First-principles data

We ran r2SCAN+rVV10 on Ta2CS2 [No. 186] and found that its bulk modulus B_0 is 76 GPa.
When Ni2Pt9CuZn3Al [No. 123] is calculated with r2SCAN, the bulk modulus B_0 is 215 GPa.
We ran r2SCAN on Ni4In2RhRuO12 [No. 1] and found that its bulk modulus B_0 is 186 GPa.
When the Rh-Cd-Sn compound RhCdSn [No. 129] is calculated with r2SCAN, the bulk modulus B_0 is 97 GPa.
We ran r2SCAN on Zr2MnAl3 [R-3m] and found that its bulk modulus B_0 is 113 GPa.
When Na2Li2ZnTeO6 [No. 70] is calculated with r2SCAN, the bulk modulus B_0 is 68 GPa.
When NaNiSi2O6 [No. 15] is calculated with r2SCAN, the bulk modulus B_0 is 124 GPa.
When Rb2SrB3CN2 [No. 1] is calculated with r2SCAN+rVV10, the bulk modulus B_0 is 37 GPa.
We ran r2SCAN on C15 ZrMo2 [Fd-3m] and found that its bulk modulus B_0 is 196 GPa. Experimentally, it has a bulk modulus of 200.4 GPa (longitudinal and transverse sound velocities).
We ran r2SCAN on the cesium barium fluoride CsBaF3 [No. 62] and found that its bulk modulus B_0 is 35 GPa.
When anticotunnite Mg2Ge is calculated with r2SCAN, the bulk modulus B_0 is 57 GPa. Measurements on Mg2Ge (Fm-3m) find a bulk modulus of 54.6 GPa (Voigt average from measured stiffnesses).
When K2NiF4-type Ba2ZrO4 is calculated with r2SCAN, the bulk modulus B_0 is 117 GPa.